Calculated properties

Zr8Re (C2/m), (001) surface | r²SCAN | surface energy: 1.48 J/m²
BeWO4 (I41/amd) | r²SCAN+U | formation energy: -2.39 eV per atom
wolframite InTaO4, (11-1) slab | r²SCAN | surface energy: 1.07 J/m²
MgCoB4 (Cmmm, No. 65) | r²SCAN | density: 4.17 g/cm³ | energy above competing phases: 8 meV/atom | cohesive energy: 5.42 eV/atom | states at Fermi level: 0.13 per eV per atom
SrN2 (I4/mmm, No. 139) | r²SCAN+rVV10 | volume: 15.2 Å³ per atom
WMoS4 (P-6m2, No. 187), carriers: holes | a model fitted to full electron-phonon transport (PBEsol, on bands fitted to HSE06's) | best power factor with holes, as a mean over directions, by a model fitted to full matrix elements: 41 μW/(cm K²)
SOF2 (P2_1/c, No. 14), (110) slab | r²SCAN+rVV10 | surface energy: 0.14 J/m²
Ta4O (P2/c, No. 13) | GGA-PBEsol | shear modulus: 86 GPa | Young's modulus: 232 GPa
Zn2AsSe (P-4m2, No. 115) | r²SCAN | root-mean-square Fermi velocity: 7.39 10⁵ m/s | plasma frequency along a: 4.74 eV | plasma frequency along b: 4.74 eV | plasma frequency along c: 1.60 eV
LiIn3AlSnSb3 (Cm, No. 8) | r²SCAN | formation energy: -0.25 eV per atom
Li2VO3 (C2/m, No. 12) | r²SCAN+U | shear modulus: 81 GPa | Young's modulus: 198 GPa
LiY2Mg2AlB12 (Pmc2_1, No. 26), (131) slab | r²SCAN | surface energy: 1.95 J/m²
Ba2NiTeO6 (R-3m, No. 166) | r²SCAN+U | net magnetic moment: 0.00 μB per atom
ScAg3 (I4/mmm, No. 139), (112) slab | r²SCAN | surface energy: 1.16 J/m²
Ni2Cr2Ge2O9 (P-3c1, No. 165), (01-11) slab | r²SCAN+U | surface energy: 1.62 J/m²
PrCuO2 (R-3m) | r²SCAN+rVV10 | volume: 17.5 Å³ per atom [experiment: volume 17.34 Å³/atom (diffraction)]